EuAuSn (Imm2): calculated and measured properties

Volume: calculated: DFT-r2SCAN 25.28 Å³/atom | experiment: 25.10 Å³/atom (diffraction)